Calculated properties

At the DD-RSH-CAM level, ZrSnO4 [Cmmm] shows a calculated minimum direct band gap of 5.258 eV.
At the DD-RSH-CAM level, BaAg2O2 [I4_1/amd] shows a calculated minimum direct band gap of 3.743 eV.
According to DFT-HSE06, BaTl2S2Se2 [Cccm] has a calculated minimum direct band gap of 2.156 eV.
According to HISS, ZnSiN2 [I-42d] (+2% (110) biaxial strain) has a calculated minimum direct band gap of 5.517 eV, an E(ε) − E(0) of 11.98 meV per atom and a ⟨σ∥⟩ (tension positive) of 9.306 GPa.
At the DFT-HSE06 level, MgBi2O6 [P4_2/mnm] (-1% (001) biaxial strain) shows a calculated minimum direct band gap of 1.249 eV, an E(ε) − E(0) of 1.868 meV per atom and a ⟨σ∥⟩ (tension positive) of -2.388 GPa. Experimentally, unstrained MgBi2O6 (P42/mnm) has a band gap of 1.8 eV (powder, optical band gap).
According to DFT-r2SCAN, Bi2Ti4O11 [C2/m] has a calculated minimum direct band gap of 2.926 eV.
According to SCAN0, Be3HgTe4 [P-43m] has a calculated minimum direct band gap of 2.375 eV.
At the HISS level, TiPtSi [F-43m] shows a calculated minimum direct band gap of 2.915 eV.
According to DFT-PBEsol, AlB2P3 [P3m1] (lattice fixed to that of AlB2As3) has a calculated minimum direct band gap of 1.252 eV.
According to DFT (LDA), SrZrSi2O7 [C2] (+2% biaxial strain in the (001) plane) has a calculated minimum direct band gap of 4.415 eV.
At the QSGW level, In2GaP3 [P3m1] (-2.25% (0001) biaxial strain) shows a calculated minimum direct band gap of 1.805 eV.
At the DFT-HSE06 level, Al4N3P [Cm] (+2.25% shear, axes [010] and [100]) shows a calculated minimum direct band gap of 1.296 eV, an E(ε) − E(0) of 1.811 meV per atom and a shear stress σs of 2.054 GPa.